DFT results

Calculations on Ni₂SrAs₂ (I4/mmm, tetragonal) (+3% biaxial strain in the (100) plane, other dimensions held) with HSE12s yield a computed band gap of 0.0 eV. When unstrained Ni2SrAs2 (I4/mmm) is measured, the band gap is 0 eV (a metal, no gap).
Calculations on TiNH (F-43m, cubic) (on the lattice of ZrNH) with HSE06 (remark: without LO-TO splitting) yield a top optical phonon of 868 cm-1.
With HISS+SOC, we obtain for In₅P₂As₂Sb (Cm, monoclinic) a computed smallest direct gap of 0.800 eV and a hole mass (harmonic mean over directions) of 0.124 m_e.
Calculations on CdPb₂I₆ (P-31m, trigonal) (at 1.5 GPa) with r2SCAN+D3(BJ) yield a volume of 38 Å³/atom.